DFT results

Crystal & Symmetry & Theory & Result & expt. \\
\hline
cubic BaF2 & Fm-3m & DFT-PBE & calculated density 4.705 g/cm³; mean nearest-neighbor separation 2.719 angstrom; unit-cell edge length a 6.279 angstrom; mean distance between the barium site and the 8 closest atoms 2.719 angstrom & density 4.88 g/cm³ (fluorite, single crystal, theoretical (X-ray) density), a = 6.194 Å (CaF2 type, powder, 300 K, X-ray diffraction) \\
trigonal BaSi2 & P-3m1 & PBE+D3 & V/N 25.0 Å3/atom & volume 25.20 Å³/atom (diffraction) \\